LiAlNBr in R3m
functional: PBE+D3(BJ)
volume: 18 Å³ per atom

3C-SiC, (001) biaxial strain, ε = +3%
functional: SCAN
volume: 11 Å³ per atom
measured: unstrained SiC (F-43m): volume = 10.35 Å³/atom (diffraction)

NaLaSn2O6 in I-42m, no. 121
functional: PBE
volume: 13 Å³ per atom

Ba2BiSbS6 in C2/m, no. 12, +1.5% uniaxial deformation along [100]
functional: PBE
volume: 28 Å³ per atom

HfTi4S3Se7 in P3m1
functional: LDA
volume: 20 Å³ per atom

Ni2ZrGeN4 in Cm, no. 8
functional: optB88-vdW
volume: 16 Å³ per atom

CdZn6Se3Te4 in R3m, no. 160
functional: LDA
volume: 26 Å³ per atom

3R-MoS2 in R3m, no. 160, (0001) biaxial strain, ε = +2.25%
functional: MACE-MPA-0+D3(BJ) (machine-learned potential)
volume: 18 Å³ per atom
measured: unstrained MoS2 (R3m): volume = 17.61 Å³/atom (diffraction)

hexagonal FeTe in P6_3/mmc, no. 194, +1% uniaxial deformation along [0001]
functional: MACE-MPA-0 (machine-learned potential)
volume: 19 Å³ per atom
measured: unstrained FeTe (P63/mmc): volume = 17.67 Å³/atom (diffraction)

GaAl2Sb3 in I-4m2, no. 119
functional: LDA
volume: 28 Å³ per atom

In5GaSe5S in P3m1, no. 156, +3% uniaxial deformation along [1-100]
functional: PBE+D3(BJ)
volume: 28 Å³ per atom

IrCo3 in P-6m2, -1% biaxial strain in the (0001) plane
functional: PET-OMat-S (machine-learned potential)
volume: 12 Å³ per atom

β-brass (CuZn) in Pm-3m
functional: LDA
volume: 12 Å³ per atom
measured: volume = 12.77 Å³/atom (diffraction)

MnP-type NiSi in Pnma, -3% biaxial strain in the (001) plane
functional: LDA
volume: 11 Å³ per atom
measured: unstrained NiSi (Pnma): volume = 12.09 Å³/atom (diffraction)

β′-ZnAg in Pm-3m, no. 221
functional: PBE
volume: 16 Å³ per atom
measured: volume = 15.72 Å³/atom (diffraction)

CoAg3Cu2Sn6 in P-3m1, no. 164, +3% uniaxial deformation along [11-20]
functional: PBEsol
volume: 20 Å³ per atom